{"compound": "hexagonal Al3Ni2PdHf3", "space_group": "No. 189", "system": "Co-on-Ni substitution, dopant: Co, 16.7%", "method": "r2SCAN", "average DOS within approximately ±0.4 eV of the Fermi level [states/eV per atom]": 0.397}
{"compound": "monoclinic GaSn12Ge17C6", "space_group": "No. 8", "method": "PBEsol", "average DOS within approximately ±0.4 eV of the Fermi level [states/eV per atom]": 0.107}
{"compound": "ScHfCoZn", "space_group": "P4mm", "system": "Zr substituting for Hf, 12.5% Zr", "method": "PBEsol+DMFT", "maximum dynamically screened moment of a d shell in the paramagnetic state [μB]": 0.374, "largest equal-time local magnetic moment of any d shell [μB]": 1.467}
{"compound": "tetragonal Ag5Sc4Mg", "space_group": "No. 123", "system": "neutral antisite Mg on the Sc sublattice (site 2 of 2), 40 atoms/cell", "method": "r2SCAN", "average DOS within approximately ±0.4 eV of the Fermi level [states/eV per atom]": 0.717}
{"compound": "tetragonal CuPd2Fe", "space_group": "No. 139", "method": "TASK", "magnetic moment [μ_B/atom]": 1.0}
{"compound": "trigonal AlNbTiC", "space_group": "No. 164", "system": "Ta-on-Ti substitution, 1-in-8 replacement", "method": "r2SCAN", "average DOS within approximately ±0.4 eV of the Fermi level [states/eV per atom]": 0.316}
{"compound": "orthorhombic GaIn2Zn9Ca3", "space_group": "No. 42", "method": "BEEF-vdW", "remark": "doubtful: it includes the strain energy of another functional's geometry", "ΔE_mix vs. I4mm CaZn3Ga and I4mm CaZn3In [meV per atom]": 3.131}
{"compound": "monoclinic ordered PtSe1.5Te0.5", "space_group": "No. 12", "system": "Cr-on-Pt substitution (next to 5 Se and 1 Te), 1-in-12 replacement", "method": "rVV10", "average DOS within approximately ±0.4 eV of the Fermi level [states/eV per atom]": 0.295, "spin polarization near the Fermi level [%]": 1.77, "net spin magnetization integrated over the cell [μB]": 2.856, "maximum local spin moment [μB]": 2.822}
{"compound": "BaMgAl2Si", "space_group": "Imm2", "system": "(100) surface, 9.0 Å film", "method": "PBEsol", "work function Φ [eV]": 3.2}
{"compound": "stishovite (SiO2)", "space_group": "No. 136", "system": "(100) slab, 8.4-Å-thick slab", "experimental value": "bulk SiO2 (P42/mnm): optical gap = 8.75 eV (single crystal, 290 K, optical absorption threshold)", "method": "LDA", "computed Eg [eV]": 4.8}
{"compound": "orthorhombic TiCrAgS4", "space_group": "No. 24", "system": "Bi-on-Ti substitution, 1-in-4 replacement", "method": "PBEsol+DMFT", "maximum dynamically screened moment of a d shell in the paramagnetic state [μB]": 3.038, "largest equal-time local magnetic moment of any d shell [μB]": 3.275}
{"compound": "orthorhombic RbCsBr2F2", "space_group": "No. 63", "method": "r²SCAN+D4", "mh* (harmonic average over directions) [m_0]": 2.486, "ΔE_mix vs. I4/mmm RbBrF and I4/mmm CsBrF [meV per atom]": 8.093}
{"compound": "tetragonal AlPd2Y2", "space_group": "No. 127", "system": "neutral vacancy on the Pd sublattice, 30 atoms/cell", "method": "PBEsol", "average DOS within approximately ±0.4 eV of the Fermi level [states/eV per atom]": 0.670}
{"compound": "rhombohedral MoLa2MgO6", "space_group": "No. 148", "system": "Hf-on-La substitution, 1-in-6 replacement", "method": "r2SCAN", "lattice constant a [angstrom]": 5.628, "unit-cell edge length c [angstrom]": 13.71, "average distance from the impurity site to the 3 nearest atoms [angstrom]": 2.071, "relative variation of the volume per atom [%]": -0.104}
{"compound": "trigonal ordered NbTe0.25S1.75", "space_group": "No. 156", "method": "LDA", "remark": "doubtful: it includes the strain energy of another functional's geometry", "ΔE_mix vs. P-3m1 NbTe2 and P-3m1 NbS2 [meV per atom]": 5.230}
{"compound": "Sc4TeSe3Cl4", "space_group": "Fmm2", "method": "HSE06+D3", "computed Eg [eV]": 1.9}
{"compound": "tetragonal Au2CaSr2", "space_group": "No. 127", "system": "Cd-on-Ca substitution, 1-in-6 replacement", "method": "PBEsol", "substitution energy [eV]": 0.1}
{"compound": "rhombohedral Ga6InN7", "space_group": "No. 146", "system": "C-on-N substitution (site 1 of 3), 1-in-14 replacement", "method": "PBEsol", "remark": "doubtful: the moment doesn't fit the electron count, so bands are partly filled on this k-mesh", "net spin magnetization integrated over the cell [μB]": 0.776, "maximum local spin moment [μB]": 0.136}
{"compound": "cubic CoFe15", "space_group": "No. 221", "system": "neutral vacancy on the Fe sublattice (site 1 of 4), 32 atoms/cell", "method": "r2SCAN", "average DOS within approximately ±0.4 eV of the Fermi level [states/eV per atom]": 0.729, "spin polarization near the Fermi level [%]": -43.52, "net spin magnetization integrated over the cell [μB]": 78.22, "maximum local spin moment [μB]": 2.721}
{"compound": "triclinic Cd4MgS3Se2", "space_group": "No. 1", "system": "neutral vacancy on the Se sublattice (next to 2 Cd and 2 Mg), 30-atom cell, μi = μi(pure element)", "method": "MACE-MPA-0 (machine-learned potential)", "defect formation enthalpy ΔHf [eV]": 3.2}
{"compound": "hexagonal ZnMgSr", "space_group": "No. 187", "method": "MACE-MPA-0 (machine-learned potential)", "G_Hill [GPa]": 15.46, "Young's modulus E in the Hill approximation [GPa]": 38.54, "c11 [GPa]": 47.13, "c12 [GPa]": 19.04, "c13 [GPa]": 16.60, "c33 [GPa]": 33.32}
{"compound": "tetragonal SnPd4Sr2Ge3", "space_group": "No. 115", "method": "SG4", "average DOS within approximately ±0.4 eV of the Fermi level [states/eV per atom]": 0.506}
{"compound": "trigonal Ti6GeSi2", "space_group": "No. 157", "method": "r2SCAN", "average DOS within approximately ±0.4 eV of the Fermi level [states/eV per atom]": 0.626}
{"compound": "tetragonal Ir2MnTa", "space_group": "No. 123", "system": "Nb-on-Ta substitution, 1-in-8 replacement", "method": "MACE-MPA-0 (machine-learned potential)", "substitution energy [eV]": 0.4}